DFT results

Within DFT-r2SCAN, LaNaP4S12Sn2 in P1, #1 is found to have an atomic volume of 23 Å³/atom. Within DFT-r2SCAN, Li3Nb4O12 in P1 is found to have an atomic volume of 11 Å³/atom. Within DFT-HSE06, GaN4PZn2 in I-42m, #121 is found to have an atomic volume of 11 Å³/atom. N2O2S4 in P-1, #2 was studied in r2SCAN+rVV10, where its atomic volume equals 18 Å³/atom. Within DFT-HSE06, cubic spinel zinc thioindate is found to have an atomic volume of 22 Å³/atom. In the lab, it shows a volume of 21.21 Å³/atom (diffraction). Within DFT-r2SCAN, post-perovskite calcium metastannate is found to have an atomic volume of 12 Å³/atom. In experiments on CaSnO3 (Pm-3m), the volume is 10.97 Å³/atom (diffraction). Sc3S4 in R-3m was studied in DFT-r2SCAN, where its atomic volume equals 21 Å³/atom. BiMgAlS4 in P4/nnc was studied in DFT-r2SCAN, where its atomic volume equals 23 Å³/atom. CuK5O4 in P-1, #2 was studied in r2SCAN+U, where its atomic volume equals 20 Å³/atom. Within DFT-HSE06, Au3Bi2La3Sb2 in I213, #199 is found to have an atomic volume of 27 Å³/atom. AuK4O in Cmcm, #63 was studied in optB86b-vdW, where its atomic volume equals 35 Å³/atom. Rb2Li2HgCdS4 in P-4m2 was studied in r2SCAN+rVV10, where its atomic volume equals 24 Å³/atom. Within DFT-r2SCAN, MgRu4Sc3 in Im-3m, #229 is found to have an atomic volume of 16 Å³/atom. monoclinic TiO in C2/m was studied in r2SCAN+U, where its atomic volume equals 11 Å³/atom. Measurements on it find a volume of 10.80 Å³/atom (diffraction). MgCd7Te16 in R-3 was studied in r2SCAN+rVV10, where its atomic volume equals 31 Å³/atom. Within DFT-r2SCAN, Ga12Na4P10Zn in I-43m, #217 is found to have an atomic volume of 20 Å³/atom. Within DFT-r2SCAN, HfTi3N4 in Pm-3m is found to have an atomic volume of 10 Å³/atom. Within r2SCAN+rVV10, B4F25Mg2Sb3 in P3, #143 is found to have an atomic volume of 13 Å³/atom. Bi3Yb4 in I-43d, #220 was studied in DFT-PBEsol, where its atomic volume equals 29 Å³/atom. Ca2Nd2TeSe3 in I4/mmm was studied in DFT-r2SCAN, where its atomic volume equals 28 Å³/atom. Within DFT-PBEsol, C15 ZrCr2 in Fd-3m is found to have an atomic volume of 15 Å³/atom. Experimentally, it has a volume of 15.65 Å³/atom (diffraction). Within DFT-r2SCAN, Sc6Si10O29 in P-1 is found to have an atomic volume of 11 Å³/atom. Within DFT-HSE06, CsSn2GeSb3 in Pnma is found to have an atomic volume of 37 Å³/atom. Within r2SCAN+U, Gd2CuTiO6 in P21/m is found to have an atomic volume of 12 Å³/atom. Within r2SCANh, CdRb2Se2SiTe2 in Fmm2, #42 is found to have an atomic volume of 33 Å³/atom. Within DFT-r2SCAN, Bi2F9O6Y5 in Pc, #7 is found to have an atomic volume of 14 Å³/atom. Within DFT-r2SCAN, ReSi2 (rhenium disilicide) in P6222, #180 (spin polarisation off) is found to have an atomic volume of 13 Å³/atom. As measured, ReSi2 (I4/mmm) has a volume of 12.58 Å³/atom (diffraction). Within r2SCAN+rVV10, ZnGa2GeP4 in I-42m is found to have an atomic volume of 20 Å³/atom. Ca2GeS4Sr in Cm, #8 was studied in r2SCAN+rVV10, where its atomic volume equals 24 Å³/atom. HfO2 (hafnium(IV) oxide) in C2/m, #12 was studied in PBE0, where its atomic volume equals 13 Å³/atom. As measured, HfO2 (P21/c) has a volume of 11.53 Å³/atom (diffraction). Within DFT-r2SCAN, BaLi2Te2 in Pnma, #62 is found to have an atomic volume of 29 Å³/atom. Th4CSe3 in R-3m was studied in DFT-r2SCAN, where its atomic volume equals 24 Å³/atom.